Simulation summary

Q: What does r²SCAN give for BeSi₂B₂ [No. 186]?
A: The bulk modulus is 156 GPa.

Q: What does r2SCAN+U give for Na2Ni2Mo3O12 [C2/c]?
A: The formation energy is -1.9 eV per atom.

Task: estimate the HSE06 result for BiCuOS [P4/nmm].
Answer: theoretical band gap 1.4 eV
Experimentally, it has a band gap of 1.07 eV (powder, infrared diffuse reflectance).

Task: estimate the r²SCAN result for Cu₂Mo₄O₁₃ [No. 2].
Answer: shear modulus 29 GPa and Young's modulus 75 GPa

Q: What does r²SCAN give for a neutral V_Ca center in CaRh₂Si₂ [No. 139] (Ca-rich regime)?
A: The formation energy is 3.6 eV.

Task: estimate the r²SCAN result for zirconium silicon selenide (ZrSiSe) [No. 129].
Answer: density 5.84 g/cm³, energy above competing phases -87 meV/atom, cohesive energy 5.50 eV/atom and states at Fermi level 0.08 per eV per atom
Measurements on ZrSiSe (P4/nmm) find a density of 5.98 g/cm³ (tetragonal, X-ray density).

Q: What does r²SCAN give for Cs₂Hg₃C₂₂ [No. 65]?
A: The volume is 14 Å³ per atom.

Task: estimate the the study of adsorption in HSE06+D4 (starting from r2SCAN's structures) result for the (0 1 0) surface of Zr₃Bi [No. 63].
Answer: adsorption energy of H by HSE06+D4 -0.30 eV